Calculated properties

TiPt2Se6 [P-3m1, no. 164] (at 2 GPa) was studied in r²SCAN+D3(BJ), where its lattice parameter a equals 3.661 Å, its length of lattice vector c equals 15.90 Å, its density ρ equals 8.204 g/cc, its avg. NN distance r_NN equals 2.517 Å, its shortest center-to-vertex distance in the Se coordination polyhedron equals 2.488 Å and its longest center-to-vertex distance in the Se coordination polyhedron equals 2.569 Å. dehydroxylated pyrophyllite (Al2Si4O11) [P-1] was studied in r²SCAN+D3(BJ), where its lattice parameter a equals 5.180 Å, its lattice parameter b equals 5.186 Å, its length of lattice vector c equals 9.388 Å, its density ρ equals 2.614 g/cc, its avg. NN distance r_NN equals 1.628 Å and its shortest center-to-vertex distance in the Si coordination polyhedron equals 1.608 Å. Measurements on Al2Si4O11 (P-1) find a = 5.191 Å (powder X-ray diffraction, on the paper's own axes). Within r2SCAN, SrAlInSnO6 [R3, no. 146] is found to have a lattice parameter a of 5.312 Å, a length of lattice vector c of 17.71 Å, a density ρ of 5.111 g/cc, an avg. NN distance r_NN of 2.035 Å, a shortest center-to-vertex distance in the In coordination polyhedron of 2.101 Å and a longest center-to-vertex distance in the In coordination polyhedron of 2.270 Å. Sn4PbS2Se3 [Imm2, no. 44] (at 3 GPa) was studied in r2SCAN, where its lattice parameter a equals 4.150 Å, its lattice parameter b equals 5.874 Å, its length of lattice vector c equals 20.75 Å, its density ρ equals 6.455 g/cc, its avg. NN distance r_NN equals 2.903 Å and its shortest center-to-vertex distance in the Pb coordination polyhedron equals 2.929 Å. Within PBEsol, InVO4 [I41/a] is found to have a lattice parameter a of 4.896 Å, a length of lattice vector c of 10.91 Å, a density ρ of 5.833 g/cc and an avg. NN distance r_NN of 1.812 Å. Experiment gives InVO4 (phase not stated) a density of 4.61 g/cm³ (crystalline phase). CsKPbF6 [P3m1, no. 156] (-3% equibiaxial strain in (0001)) was studied in r2SCAN, where its lattice parameter a equals 6.073 Å, its length of lattice vector c equals 4.992 Å, its density ρ equals 5.136 g/cc, its avg. NN distance r_NN equals 2.257 Å, its shortest center-to-vertex distance in the F coordination polyhedron equals 2.071 Å and its longest center-to-vertex distance in the F coordination polyhedron equals 2.079 Å. Ga7N3Sb4 [R3] was studied in r2SCAN, where its lattice parameter a equals 10.04 Å, its length of lattice vector c equals 9.410 Å, its density ρ equals 6.166 g/cc and its avg. NN distance r_NN equals 2.220 Å. CaGeF6 [Fm-3m, no. 225] (at 4 GPa) was studied in r2SCAN, where its lattice parameter a equals 7.941 Å, its density ρ equals 3.006 g/cc, its avg. NN distance r_NN equals 1.833 Å and its avg. NN distance at the Ge site (6 neighbors) equals 1.783 Å. In experiments on CaGeF6 (ordered ReO3 type, Fm-3m) at ambient pressure, a = 7.96 Å (high-temperature form, at or above 390 K). Within r2SCAN, V2MoO8 [Cmm2] (+1% biaxial strain in the (001) plane) is found to have a lattice parameter a of 3.678 Å, a lattice parameter b of 19.34 Å, a density ρ of 3.734 g/cc, an avg. NN distance r_NN of 1.727 Å and a longest center-to-vertex distance in the V coordination polyhedron of 2.015 Å. As measured, V2MoO8 (Cmm2) has a = 3.62, b = 19.4, c = 4.13 Å (diffraction, on the paper's own axes). Within r2SCAN, TaRhNiCu [I-4m2, no. 119] is found to have a lattice parameter a of 3.812 Å, a length of lattice vector c of 7.296 Å, a density ρ of 12.72 g/cc and an avg. NN distance r_NN of 2.638 Å. Within r²SCAN+rVV10, 2H-MoTe2 [P63/mmc] (+2% uniaxial strain along [0001]) is found to have a lattice parameter a of 3.538 Å, a length of lattice vector c of 14.46 Å, a density ρ of 7.442 g/cc, an avg. NN distance r_NN of 2.722 Å, a shortest center-to-vertex distance in the Te coordination polyhedron of 2.722 Å and a longest center-to-vertex distance in the Te coordination polyhedron of 2.722 Å. Experiment gives unstrained MoTe2 (P63/mmc) a density of 7.7 g/cm³. Experiment gives unstrained MoTe2 (hexagonal, P63/mmc) a = 3.52, c = 13.97 Å. Within r2SCAN, B7N5P2 [I-4m2, no. 119] is found to have a lattice parameter a of 2.750 Å, a length of lattice vector c of 27.37 Å, a density ρ of 3.333 g/cc, an avg. NN distance r_NN of 1.659 Å, a shortest center-to-vertex distance in the N coordination polyhedron of 1.625 Å and a longest center-to-vertex distance in the N coordination polyhedron of 1.628 Å.